Computed values

Nb3Ta2Ti in #123, fixed TiTa2Mo3 cell by HSE06 -> density of states within about 0.2 eV of the Fermi level 1.283 states/eV per atom
ScYPtGa in Amm2 by PET-OMAD-S (machine-learned potential) (remark: without LO-TO splitting) -> top optical phonon 233 cm-1
h-BN in P63/mmc, +3% shear strain between [1-100] and [0001] by HSE06 -> calculated band gap 5.53 eV; vs measured: unstrained BN (hexagonal, P63/mmc): band gap = 5.9 eV
Ga2MgSe4 in #227, fixed MgSc2Se4 cell by r²SCAN0 -> calculated band gap 2.23 eV; vs measured: unstrained Ga2MgSe4 (defect chalcopyrite-like, tetragonal, I-4): band gap = 2.96 eV (powder, 300 K, UV-Vis-NIR diffuse reflectance)